Computed values

* rock-salt sodium chloride, -3% uniaxial deformation along [111]: HSE06@PBE calculated band gap E$_g$ 6.43 eV; vs expt.: unstrained NaCl (cubic, Fm-3m): band gap = 8.8 eV
* trigonal S$_5$Se$_3$Sn$_4$ in #156: B3LYP calculated band gap E$_g$ 1.32 eV; vs expt.: SnS1.25Se0.75 (alloy, P-3m1): optical gap = 1.71 eV (300 K, piezoreflectance)
* Hg3Zn5S8 in Pm: DFT-LDA calculated band gap E$_g$ 0.69 eV
* trigonal Al$_2$BiLaO$_6$ in #164: HSE06@PBE calculated band gap E$_g$ 3.25 eV
* orthorhombic AuNaTe in #63, fixed AgAuTe cell: DFT (PBE) calculated band gap E$_g$ 0.00 eV
* Ge4Sn2S4TeSe in Amm2: DFT (PBE) calculated band gap E$_g$ 0.57 eV
* willemite-II silicon nitride in #220, (110) plane strained biaxially by -1.5%: GFN1-xTB (tight binding) calculated band gap E$_g$ 4.54 eV; vs expt.: unstrained Si3N4 (amorphous): band gap = 5.0 eV (stoichiometric)
* sphalerite-type cadmium telluride, -0.5% uniaxial deformation along [001]: SCAN calculated band gap E$_g$ 1.00 eV; vs expt.: unstrained CdTe (F-43m): band gap = 1.4 eV (298 K, direct)
* trigonal Se$_8$SnTi$_2$V in #164, (0001) plane strained biaxially by -3.6%: DFT (PBE) calculated band gap E$_g$ 0.00 eV
* monoclinic Mo$_4$SeTe$_7$ in #6: optB88-vdW calculated band gap E$_g$ 0.00 eV
* rhombohedral GeSi$_4$Sn$_3$ in #160, (0001) plane strained biaxially by -0.8%: r2SCAN meta-GGA calculated band gap E$_g$ 0.00 eV
* Ruddlesden-Popper Sr2TiO4 in I4/mmm, at 5 GPa: SCAN calculated band gap E$_g$ 2.49 eV; vs expt.: Sr2TiO4 (I4/mmm) at ambient pressure: band gap = 3.25 eV (powder, photoelectrochemical photocurrent spectrum)
* γ-copper(I) iodide in #216, at 8 GPa: GW (G0W0@PBE) calculated band gap E$_g$ 2.11 eV; vs expt.: CuI (zincblende, F-43m) at ambient pressure: band gap = 3.12 eV (4 K, exciton absorption series)
* monoclinic CGe$_4$Si$_3$ in #8, (001) plane strained biaxially by -2.4%: r2SCAN meta-GGA calculated band gap E$_g$ 0.00 eV
* wurtzite boron arsenide in #186: WC calculated band gap E$_g$ 1.03 eV; vs expt.: BAs (F-43m): band gap = 1.8 eV (approximate value)
* triclinic As$_2$InLi$_3$Mo$_2$O$_{14}$ in #2: r2SCAN0 calculated band gap E$_g$ 5.42 eV
* BiSbTe$_3$, ultrathin sheet: HSE06@PBE calculated band gap E$_g$ 1.25 eV
* AlN in P63/mmc, started as NiAs type: GW (G0W0@PBE) calculated band gap E$_g$ 6.01 eV; vs expt.: AlN (wurtzite, P63mc): band gap = 6.2 eV (300 K, direct)
* tetragonal BaSrTi$_2$O$_6$ (BST50) in #99: HSE06 hybrid DFT calculated band gap E$_g$ 3.29 eV; vs expt.: Ba0.5Sr0.5TiO3 (alloy, Pm-3m): optical gap = 3.2 eV (film, spin-coated at 8000 rpm on Si, annealed at 850 C, Tauc plot from reflectance)
* tetragonal BiCuOSe in #129, at 10 GPa: WC calculated band gap E$_g$ 0.41 eV; vs expt.: BiCuOSe (ZrSiCuAs type, P4/nmm) at ambient pressure: band gap = 0.8 eV (indirect)
* CuGaAsBr in I212121, +1.12% shear strain between [100] and [010]: HSE06 hybrid DFT calculated band gap E$_g$ 0.98 eV
* tetragonal AgCaLiS$_2$ in #119: RPBE calculated band gap E$_g$ 0.92 eV
* AlGaIn₄S₃Se₃ in #8, +2% biaxial strain in the (001) plane, other dimensions held: PBE+D3(BJ) calculated band gap E$_g$ 1.19 eV
* InGaN2 in Cm, -1.5% uniaxial strain along [001]: DFT (PBEsol) calculated band gap E$_g$ 0.67 eV; vs expt.: In0.5Ga0.5N (alloy, wurtzite, P63mc): band gap = 1.75 eV (film, 295 K, optical absorption)
* 2H-tungsten diselenide, at 1.5 GPa: PBEsol0 calculated band gap E$_g$ 1.86 eV; vs expt.: WSe2 (layer-type, P63/mmc) at ambient pressure: band gap = 1.2 eV
* orthorhombic AuCuO$_4$ in #38, at 2 GPa: vdW-DF-C09 calculated band gap E$_g$ 0.00 eV
* orthorhombic NbO$_5$Ta in #25, shear strain of +2.25% between the [100] and [001] directions: HSE06@PBE calculated band gap E$_g$ 3.94 eV
* Ni3Cu3Si2 in R-3m: r2SCAN meta-GGA calculated band gap E$_g$ 0.00 eV
* BaSrPdO3 in Imm2: DFT (PBEsol) calculated band gap E$_g$ 0.34 eV
* Ni3Pb2S2 in R-3m, +3% biaxial strain in the (0001) plane: DFT (PBE) (remark: doubtful: so small a gap may close between the k-points) calculated band gap E$_g$ 0.04 eV
* tetragonal KNbO$_3$ (potassium niobate) in #99, +1% uniaxial deformation along [100]: HSE06@PBE calculated band gap E$_g$ 3.45 eV
* monoclinic MgO$_6$Sn$_2$Zn in #6: DFT (PBE) calculated band gap E$_g$ 0.44 eV